Computed values

| Formula | Space group | System | Theory | Result | experiment |
|---|---|---|---|---|---|
| Mn3Al | I4/mmm, tetragonal | - | r²SCAN | magnetic moment 0.51 μB per atom | - |
| xonotlite (Ca6Si6O17(OH)2) | P-1, triclinic | - | r²SCAN | formation energy -3.07 eV per atom | Ca6Si6O17(OH)2 (xonotlite): formation enthalpy -10022 kJ/mol (298 K) |
| BaYCuFeO5 | P4mm | element: Fe | PBEsol+U+V (U and V by linear response) | band gap by PBEsol+U+V 2.22 eV | - |
| Ca3Pd6Bi5 | Immm, orthorhombic | (123) surface | r²SCAN | work function 3.92 eV | - |
| VFeCoGe | F-43m | - | r²SCAN | bulk modulus 216 GPa | - |
| SrNi2Ge2 | I4/mmm | - | derived from VASP (r2SCAN) and from the RPA on formation and cohesion (on r2SCAN's orbitals) | excess of the RPA's formation energy over the functional's 0.044 eV per atom | - |
| Hf2NbIn | Fm-3m, cubic | (111) surface | r²SCAN | surface energy 1.98 J/m² | - |
| Y5Ge6 | Cmmm, orthorhombic | element: Y | r2SCAN, harmonic | lowest optical phonon at Γ (negative if imaginary) by r2SCAN 3 cm⁻¹; highest phonon at Γ without the LO shift by r2SCAN 256 cm⁻¹; lowest phonon among the waves that double the cell (negative if imaginary) by r2SCAN -28 cm⁻¹; most imaginary phonon (negative, or 0 if there is none) by r2SCAN -28 cm⁻¹; top of the phonon spectrum by r2SCAN 263 cm⁻¹ | - |
| Ag2ZrTeO6 | R-3, rhombohedral | (11-23) surface | r²SCAN | ionization energy 5.19 eV | - |
| L10 NiPt | P4/mmm, tetragonal | - | OFR2 | volume 12.9 Å³ per atom | - |
| Hf5Ge3 | P6_3/mcm, hexagonal | (10-12) surface | r²SCAN | work function 3.96 eV | - |
| CuHg2AlS4 | I-4, tetragonal | - | r²SCAN | shear modulus 24 GPa; Young's modulus 64 GPa | - |
| CoSn | P2_13, cubic | (210) surface, no spin | GGA-PBEsol | work function 4.40 eV | - |
| K2NiO2 | I4/mmm, tetragonal | - | HSE | formation energy -1.32 eV per atom | - |
| ScRh4In3 | I4/mmm, tetragonal | - | r²SCAN | volume 16.4 Å³ per atom | - |
| La3RuSi3 | C2/m, monoclinic | - | r²SCAN | density 6.01 g/cm³; energy above competing phases 44 meV/atom; cohesive energy 5.37 eV/atom; states at Fermi level 0.42 per eV per atom | - |
| Mn6Fe7 | C2/m, monoclinic | (20-1) surface | r²SCAN | work function 4.05 eV | - |
| NiAl3 | Pnma | (001) surface, no spin | r²SCAN | work function 4.19 eV | - |
| Nb4O5 | I4/m, tetragonal | double counting: following, bands: r2scan, kelvin: 600 | r2SCAN+DMFT at 600 K, paramagnetic | paramagnet's gap by DMFT 0.0 eV; mass enhancement by DMFT 1.14; electronic heat capacity coefficient γ by DMFT, per formula unit 7.9 mJ/(mol K²); paramagnet's largest lasting local moment along one axis by DMFT 0.10 μB; largest instantaneous local moment along one axis by DMFT 1.54 μB | - |
| K2Mn3O7 | P-1, triclinic | (1-10) surface | r²SCAN | ionization energy 1.81 eV | - |
| barium manganese arsenide | I4/mmm, tetragonal | - | r²SCAN | formation energy -0.99 eV per atom | - |
| In2BiSe | I41/amd | (100) surface | r2SCAN+rVV10 | work function 4.20 eV | - |
| Li5SbO5 | C2/m, monoclinic | - | r²SCAN | density 3.69 g/cm³; energy above competing phases -17 meV/atom; cohesive energy 4.28 eV/atom | - |
| Ba2HBr2F | P4/nmm | gap: HSE06, wavelength: 589, thickness: 500 | r²SCAN | calculated Kane energy of the transition across the least direct gap 0.00 eV | - |
| cubic BaSnO3 | Pm-3m | - | DD-r2SCANH with spin-orbit coupling | calculated band gap 3.56 eV | band gap 3.1 eV (perovskite) |
| cobalt digermanide | I4/mcm, tetragonal | - | PBEsol+DMFT at 600 K with a fixed double counting, paramagnetic | paramagnet's gap by DMFT 0.0 eV; mass enhancement by DMFT 1.27; electronic heat capacity coefficient γ by DMFT, per formula unit 4.1 mJ/(mol K²); largest instantaneous local moment along one axis by DMFT 1.38 μB; paramagnet's largest lasting local moment along one axis by DMFT 0.12 μB | CoGe2 (phase not stated): band gap 0 eV (metallic, no gap) |
| Y166 | P6/mmm, hexagonal | - | r2SCAN+DMFT at 600 K with a fixed double counting | magnetic ions' share of the states at the poorer edge of the gap by DMFT, taken as 0 if there is no gap or a wide band sets it 0.00 % | - |
| silver tetrathiophosphate | I-42m, tetragonal | - | HSE | calculated band gap 2.15 eV | Ag3PS4 (Pmn21): band gap 2.43 eV (powder, diffuse reflectance) |
| TbTi4N6 | Cmcm | - | r²SCAN | formation energy -1.83 eV per atom | - |
| NaCu3Ni4O12 | Im-3, cubic | - | r²SCAN | largest atomic moment 0.58 μB; magnetisation 0.13 T; size of the spin polarisation at Fermi level 74 %; lead of parallel spins over the best other order 27 meV per magnetic atom | - |
| NiAs-type iron monoantimonide | P6_3/mmc, hexagonal | - | r²SCAN | largest atomic moment 2.51 μB; magnetisation 0.00 T; size of the spin polarisation at Fermi level 0.00 %; lead of parallel spins over the best other order -65.4 meV per magnetic atom | - |
| Ti4As3 | I-43d, cubic | - | GGA-PBEsol | density 6.32 g/cm³; energy above competing phases 6 meV/atom; states at Fermi level 0.82 per eV per atom | - |